Calculated properties

VGaNa4O4 [R-3m] (pH: 7) was studied in a Pourbaix diagram (r2SCAN, with tabulated energies of ions and oxides), where its driving force to decompose in water at pH 7 and 1.23 V equals 1.26 eV per atom, its share of its atoms other than O and H that dissolve or leave as gas at pH 7 and 1.23 V equals 83 % and its volume of the solids with oxygen that it turns into at pH 7 and 1.23 V, over its own equals 0.2.
K3Na3Sc2In4O12 [C2/m] (wavelength: 248, thickness: 2000, diameter: 50, bias: 3, gap: HSE06, bands: semilocal) was studied in HSE06, with r2SCAN's spin-orbit correction, where its calculated band gap in the photodiode equals 4.24 eV.
cubic Laves phase Al2Ca was studied in phonons alone in r2SCAN, at 300 K, where its mean free path of electrons at 300 K in r2SCAN, with any correction for spin-orbit coupling equals 12.0 nm and its phonon-limited resistivity at 300 K in r2SCAN, with any correction for spin-orbit coupling equals 10.13 μΩ cm.
Zn2MgN2 [Ibca] was studied in DFT-r2SCAN, where its volume equals 11.6 Å³ per atom.
Within r2SCAN+U, MgWOF5 [P4] is found to have a calculated band gap of 1.79 eV.
Within DFT-r2SCAN, V2CdMg2O8 [P2_1/c] is found to have a net moment of 0.00 μB per atom.
Within linear response in r2SCAN, GeP3 [R-3m] (spin-orbit: if heavy) is found to have an electron-phonon coupling λ of 0.38.
Within DFT-HSE06, LiBa4Ir3N6 [Im-3m] is found to have a highest vibration at Γ, without the longitudinal shift, in HSE06 of 1025 cm⁻¹, a strength of the strongest infrared line in HSE06 of 4831 km/mol per formula unit, a strength per volume of all the infrared lines in HSE06 of 32.86 km/mol per Å³, a share of the strongest infrared line in the strength of all, in HSE06 of 52 % and a frequency of the strongest infrared line in HSE06 of 855 cm⁻¹.